Simulation summary

TlOCl in R-3m was studied in rev-vdW-DF2, where its formation energy per atom equals -0.77 eV per atom. monoclinic NaBiO2 in Pm was studied in HSE, where its calculated min. direct gap equals 0.64 eV. tetragonal CdBe4S5 in I-4 was studied in GGA-PBE, where its mass density equals 3.14 g/cm3, its formation energy with respect to competing phases equals 49 meV atom⁻¹ and its cohesion energy equals 4.04 eV per atom. orthorhombic PbB4O7 (lead tetraborate) in Pmn21 was studied in HSE, where its magnetic moment per atom equals 0.00 μB per atom. monoclinic Li3BiN2 in Cm was studied in r²SCAN, where its volume per atom equals 15.7 Å³ per atom. monoclinic Sr2NbO3N in P21 was studied in r²SCANh, where its calculated band gap E_g equals 2.27 eV. Within r²SCAN, tetragonal SrFe2Se4 in I4/m is found to have a mass density of 4.77 g/cm3, a formation energy with respect to competing phases of 2 meV atom⁻¹ and a cohesion energy of 3.96 eV per atom. orthorhombic CsCu2Cl3 in Cmcm was studied in HSE, where its calculated band gap E_g equals 3.69 eV. Measurements on CsCu2Cl3 (Cmcm) find an optical gap of 4.33 eV (film, 90 K, optical absorption).